Simulation summary

Formula; Space group; System; Theory; Result; observed
O12RbZr6; R-3, No. 148; -; r²SCAN; net magnetic moment 0.00 μB/atom; -
lithium orthophosphate (Li3PO4); P-43m, No. 215; -; r²SCAN; volume 9.5 Å³/atom; Li3PO4 (Pnma): volume = 9.83 Å³/atom (diffraction)
Sc4ZrN4; R-3m; (10-14) surface; r²SCAN; surface energy 1.85 J/m2; -
AlNY3; Pm-3m, No. 221; -; r²SCAN; formation energy -1.06 eV/atom; -